DFT results

## orthorhombic ZrTi4N5 (Immm), (001) plane strained biaxially by -1%
r2SCAN results
longest distance from N to its first shell of neighbours: 2.227 Å
strain normal to the (001) plane: 0.665 %

## monoclinic HfSe2 (hafnium diselenide) (P21/c), (100) plane strained biaxially by -1%
PBE results
remark: doubtful
static permittivity: 24.2
lab value: unstrained HfSe2 (CdI2 type, P-3m1): static permittivity = 38.2 (in the basal plane, 298 K, from oscillator fit to reflectance, infrared reflectance)

## rutile germanium dioxide (P42/mnm)
LDA results
calculated smallest direct gap: 1.135 eV
lab value: band gap = 4.68 eV (rutile, 10 K, optical absorption)

## orthorhombic GeSi2O6 (C222)
PBE+U results
calculated band gap: 4.50 eV

## monoclinic MnSb2S4
rev-vdW-DF2 results
net moment: 0.71 μB per atom

## SiGe5N8 (Pm), -0.75% biaxial strain in the (010) plane
BLYP results
mean electron mass: 0.31 electron masses

## monoclinic ScCu2AlO4 (C2/m), (001) plane strained biaxially by +1.5%
PBEsol results
calculated band gap: 1.94 eV

## TiSnS4, ultrathin sheet, +3% uniaxial strain along the shortest lattice vector
PBEsol results
electron affinity: 6.39 eV